DFT results

CdHgSeTe (P3m1, #156) (-1% biaxial strain in the (0001) plane) was studied in r2SCAN meta-GGA, where its lattice parameter a equals 4.460 Å, its c-axis length equals 7.422 Å, its density equals 6.749 g/cm^3, its mean distance to the closest neighbouring atom equals 2.701 Å, its minimum first-shell distance around Hg equals 2.715 Å and its distance from Hg to its farthest first-shell neighbor equals 2.831 Å.

SnSi7 (P3m1, #156) (+2% biaxial strain in the (0001) plane) was studied in DFT (PBEsol), where its lattice parameter a equals 3.994 Å, its c-axis length equals 12.91 Å, its density equals 2.935 g/cm^3, its mean distance to the closest neighbouring atom equals 2.395 Å, its minimum first-shell distance around Sn equals 2.523 Å and its distance from Sn to its farthest first-shell neighbor equals 2.595 Å.

A sheet of CrSBr was studied in r2SCAN meta-GGA, where its lattice parameter a equals 3.534 Å, its unit-cell parameter b equals 4.752 Å, its mean distance to the closest neighbouring atom equals 2.431 Å, its separation of the outermost nuclei along the surface normal equals 5.609 Å, its minimum first-shell distance around Cr equals 2.391 Å and its distance from Cr to its farthest first-shell neighbor equals 2.512 Å.

MnSe (I-4m2, #119) (-3.6% biaxial strain in the (110) plane) was studied in DFT (PBE), where its lattice parameter a equals 4.171 Å, its c-axis length equals 5.508 Å, its density equals 4.658 g/cm^3, its mean distance to the closest neighbouring atom equals 2.499 Å, its minimum first-shell distance around Se equals 2.499 Å and its distance from Se to its farthest first-shell neighbor equals 2.499 Å. Experimentally, unstrained MnSe (Fm-3m) has a density of 5.59 g/cm³.

PtNi3Ti2Si2 (Pm, #6) (+2.4% uniaxial strain along [001]) was studied in DFT (PBE), where its lattice parameter a equals 4.695 Å, its unit-cell parameter b equals 4.040 Å, its c-axis length equals 5.638 Å, its density equals 8.179 g/cm^3, its mean distance to the closest neighbouring atom equals 2.445 Å and its minimum first-shell distance around Pt equals 2.440 Å.

ScVMo2 (P2/m, #10) (+1.5% biaxial strain in the (010) plane) was studied in DFT (PBEsol), where its lattice parameter a equals 2.806 Å, its unit-cell parameter b equals 4.214 Å, its c-axis length equals 5.426 Å, its density equals 7.531 g/cm^3, its mean distance to the closest neighbouring atom equals 2.627 Å and its minimum first-shell distance around V equals 2.597 Å.

Within DFT (PBE), InAlN2 (P3m1, #156) (at 1.5 GPa) is found to have a lattice parameter a of 3.325 Å, a c-axis length of 5.480 Å, a density of 5.376 g/cm^3, a mean distance to the closest neighbouring atom of 1.963 Å, a minimum first-shell distance around Al of 1.875 Å and a distance from Al to its farthest first-shell neighbor of 1.996 Å.

Within PBE+U, Tl6FeO4 (P6_3mc, #186) is found to have a lattice parameter a of 11.19 Å and a c-axis length of 5.547 Å.

SnSi5C6 (Cm, #8) (+1.2% biaxial strain in the (001) plane) was studied in DFT (PBEsol), where its lattice parameter a equals 16.64 Å, its unit-cell parameter b equals 3.196 Å, its c-axis length equals 5.456 Å, its density equals 4.035 g/cm^3, its mean distance to the closest neighbouring atom equals 1.906 Å and its minimum first-shell distance around Si equals 1.836 Å.

Cd2Hg2S2TeSe (Pm, #6) (+0.8% uniaxial strain along [001]) was studied in DFT (PBE), where its lattice parameter a equals 7.596 Å, its unit-cell parameter b equals 4.366 Å, its c-axis length equals 7.673 Å, its density equals 6.223 g/cm^3, its mean distance to the closest neighbouring atom equals 2.642 Å and its minimum first-shell distance around Se equals 2.688 Å.

CoNiGeSi (Pm, #6) was studied in DFT (PBE), where its lattice parameter a equals 5.277 Å, its unit-cell parameter b equals 3.287 Å, its c-axis length equals 5.880 Å, its density equals 7.108 g/cm^3, its mean distance to the closest neighbouring atom equals 2.308 Å and its conventional-cell β equals 90.16 degrees.

Within DFT (PBEsol), BaMn2Sb2 (I4/mmm, #139) (-1.2% uniaxial strain along [110]) (remark: not the ground state) is found to have a lattice parameter a of 4.417 Å, a c-axis length of 12.64 Å, a density of 6.609 g/cm^3, a mean distance to the closest neighbouring atom of 2.823 Å, a minimum first-shell distance around Mn of 2.644 Å and a distance from Mn to its farthest first-shell neighbor of 2.644 Å. In experiments on unstrained BaMn2Sb2 (I4/mmm), a = 4.39, c = 14.28 Å (single crystal, 6 K, single-crystal neutron diffraction).

Within DFT (PBEsol), BaPtBi (P-6m2, #187) (at 2 GPa) is found to have a lattice parameter a of 4.683 Å, a density of 10.34 g/cm^3 and a mean distance to the closest neighbouring atom of 2.983 Å.

TiPd2Te4Se2 (P3m1, #156) was studied in PBE+D3(BJ), where its lattice parameter a equals 3.848 Å, its c-axis length equals 16.14 Å, its density equals 7.453 g/cm^3 and its mean distance to the closest neighbouring atom equals 2.652 Å.

BaPbZr2O6 (P4/mmm, #123) was studied in DFT-LDA, where its lattice parameter a equals 4.139 Å, its c-axis length equals 8.271 Å, its density equals 7.301 g/cm^3, its mean distance to the closest neighbouring atom equals 2.235 Å, its minimum first-shell distance around Zr equals 2.047 Å and its distance from Zr to its farthest first-shell neighbor equals 2.089 Å.

AlBN2 (Amm2, #38) (at 0.5 GPa) was studied in rVV10, where its lattice parameter a equals 6.476 Å, its unit-cell parameter b equals 2.787 Å, its c-axis length equals 15.01 Å, its density equals 2.421 g/cm^3, its mean distance to the closest neighbouring atom equals 1.563 Å and its minimum first-shell distance around N equals 1.387 Å.

Hf3Zr5N8 (P-6m2) was studied in r2SCAN meta-GGA, where its lattice parameter a equals 3.167 Å, its c-axis length equals 21.85 Å, its density equals 9.660 g/cm^3, its mean distance to the closest neighbouring atom equals 2.274 Å, its minimum first-shell distance around Hf equals 2.262 Å and its distance from Hf to its farthest first-shell neighbor equals 2.265 Å.

Within DFT (PBE), Pd3Zn3Al2 (Pmm2, #25) is found to have a lattice parameter a of 4.240 Å, a unit-cell parameter b of 5.674 Å, a c-axis length of 4.910 Å, a density of 8.004 g/cm^3, a mean distance to the closest neighbouring atom of 2.670 Å and a minimum first-shell distance around Pd of 2.664 Å.

RbKRe4As4 (C2/m, #12) (+1% biaxial strain in the (010) plane) was studied in DFT-LDA, where its lattice parameter a equals 15.25 Å, its unit-cell parameter b equals 3.924 Å, its c-axis length equals 7.361 Å, its density equals 9.016 g/cm^3, its mean distance to the closest neighbouring atom equals 2.664 Å and its minimum first-shell distance around Re equals 2.477 Å.

Within r2SCAN meta-GGA, V2HfTa2C5 (Immm, #71) (+1.6% biaxial strain in the (010) plane) is found to have a lattice parameter a of 3.155 Å, a unit-cell parameter b of 4.381 Å, a c-axis length of 15.69 Å, a density of 10.76 g/cm^3, a mean distance to the closest neighbouring atom of 2.165 Å and a minimum first-shell distance around Ta of 2.188 Å.

A15 Nb3Ga was studied in DFT (PBE), where its lattice parameter a equals 5.176 Å, its density equals 8.345 g/cm^3, its mean distance to the closest neighbouring atom equals 2.664 Å, its minimum first-shell distance around Ga equals 2.893 Å and its distance from Ga to its farthest first-shell neighbor equals 2.893 Å. As measured, it has a = 5.171 Å (A15).

Within PBE+U, LuCuCr3O8 (P3m1, #156) is found to have a lattice parameter a of 5.909 Å and a c-axis length of 4.992 Å.

Within r2SCAN meta-GGA, rutile VO2 (P4_2/mnm, #136) is found to have a lattice parameter a of 4.569 Å, a c-axis length of 2.773 Å, a density of 4.757 g/cm^3, a mean distance to the closest neighbouring atom of 1.903 Å, a minimum first-shell distance around V of 1.903 Å and a distance from V to its farthest first-shell neighbor of 1.927 Å. In the lab, it shows a = 4.556, c = 2.86 Å (cell with a = b) and a density of 4.65 g/cm³ (C4 (rutile type)).

Within DFT (PBEsol), W2MoSi6 (C222, #21) (+1.5% uniaxial strain along [100]) is found to have a lattice parameter a of 4.645 Å, a unit-cell parameter b of 7.923 Å, a c-axis length of 6.565 Å, a density of 8.690 g/cm^3, a mean distance to the closest neighbouring atom of 2.555 Å and a minimum first-shell distance around Mo of 2.564 Å.

Ti7CN6 (R-3m, #166) (-2.4% uniaxial strain along [0001]) was studied in DFT (PBE), where its lattice parameter a equals 3.032 Å, its c-axis length equals 50.44 Å, its density equals 5.349 g/cm^3, its mean distance to the closest neighbouring atom equals 2.118 Å, its minimum first-shell distance around N equals 2.115 Å and its distance from N to its farthest first-shell neighbor equals 2.148 Å.

HfSiC2 (P3m1, #156) was studied in DFT (PBEsol), where its lattice parameter a equals 3.307 Å, its c-axis length equals 21.90 Å, its density equals 7.386 g/cm^3 and its mean distance to the closest neighbouring atom equals 1.971 Å.

InGaZnO4 (R3m, #160) (-1.2% biaxial strain in the (0001) plane) was studied in DFT (PBEsol), where its lattice parameter a equals 3.278 Å, its c-axis length equals 26.10 Å, its density equals 6.440 g/cm^3, its mean distance to the closest neighbouring atom equals 1.980 Å, its minimum first-shell distance around Zn equals 1.967 Å and its distance from Zn to its farthest first-shell neighbor equals 1.985 Å. Experiment gives InGaZnO4 (R-3m) a density of 6.1 g/cm³ (single crystal, epitaxial film, X-ray reflectivity).

LiTaO3 (Pnma, #62) was studied in DFT (PBEsol), where its lattice parameter a equals 5.072 Å, its unit-cell parameter b equals 8.535 Å, its c-axis length equals 4.693 Å, its density equals 7.711 g/cm^3, its mean distance to the closest neighbouring atom equals 1.927 Å and its shortest distance between tantalum and a neighbouring atom equals 1.919 Å. As measured, LiTaO3 (R3c) has a density of 7450 kg/m³ (single crystal, trigonal 3m).

Cd4TeSSe2 (P3m1, #156) was studied in DFT (PBEsol), where its lattice parameter a equals 4.319 Å, its c-axis length equals 28.24 Å, its density equals 5.586 g/cm^3, its mean distance to the closest neighbouring atom equals 2.611 Å, its minimum first-shell distance around Cd equals 2.524 Å and its distance from Cd to its farthest first-shell neighbor equals 2.804 Å.

Dy3Fe6Si2 (Im-3m) was studied in DFT (PBE), where its lattice parameter a equals 8.810 Å.

Within DFT (PBEsol), LiCaSb (P4/nmm, #129) (+3% biaxial strain in the (001) plane) is found to have a lattice parameter a of 4.614 Å, a c-axis length of 7.057 Å, a density of 3.730 g/cm^3, a mean distance to the closest neighbouring atom of 2.934 Å, a minimum first-shell distance around Li of 2.832 Å and an ε_zz (z normal to the (001) plane) of -3.159 %.

Within r2SCAN meta-GGA, CrOsO6 (P4/mbm, #127) (-1% biaxial strain in the (001) plane) is found to have a lattice parameter a of 5.040 Å, a c-axis length of 7.344 Å, a density of 6.021 g/cm^3, a mean distance to the closest neighbouring atom of 1.826 Å, a minimum first-shell distance around O of 1.810 Å and a distance from O to its farthest first-shell neighbor of 1.861 Å.